Calculated properties

Crystal, Symmetry, System, Theory, Volume [Å³/atom], experimental value
LaZnPO, R-3m, -4.5% strain applied along the [11-20] axis, HSE06, 18.1, -
A15 Nb3Te, -, -, r2SCAN, 18.3, -
Zr2Zn2AlIn3, Fmmm, -, HSE06, 19.3, -
Au2S, Pn-3m, -, r2SCAN, 24.5, volume = 21.09 Å³/atom (diffraction)
MgCd2ZnSe4, R3m, -, PBEsol, 26.1, -
Na2CuAsS4, I-42m, -, PBEsol, 22.4, -
PtIn2, Fm-3m, -, SCAN, 21.2, volume = 21.37 Å³/atom (diffraction)
RuCuZn2, P4/mmm, -, vdW-DF3-opt1, 12.8, -
Ca3Cd2P4, C2/m, -, LDA, 21.0, -
Ti3NbC2N2, Cmmm, -, r2SCAN, 10.1, -
TiNiCuSi2, I-4m2, -, HISS, 12.8, -
In2B5N6P, R3m, -, MS-B86bl, 9.3, -
N3Cl, Cmc21, -, rVV10, 16.6, -
BiO2, C2/c, -, HSE06, 14.5, volume = 13.98 Å³/atom (diffraction)
Hg6ZnS2Se5, R3m, -, PBE0, 27.4, -
NaNbO2, R3m, -, r2SCAN, 11.0, NaNbO2 (P63/mmc): volume = 11.01 Å³/atom (diffraction)
ErIrSi3, I4mm, -, PBEsol+U, 16.9, -
Cu3As, P6322, -, vdW-DF-C09, 14.8, Cu3As (P-3c1): volume = 13.48 Å³/atom (diffraction)
BaCd3Te4, Cmmm, -, PET-MAD-S 1.6 (machine-learned potential), 31.9, -
CsHI2, I4/mcm, -, rSCAN, 43.1, -
NiAgSn, I4/mmm, -, MACE-MPA-0 (machine-learned potential), 17.9, -
Cs5CuO2Te, P4/mmm, at 1 GPa, LDA+U, 33.1, -
SrLa2S2F4, I4/mmm, -, BLYP, 19.1, -
Ca2ScWO6, C2/m, -, PBEsol, 12.0, -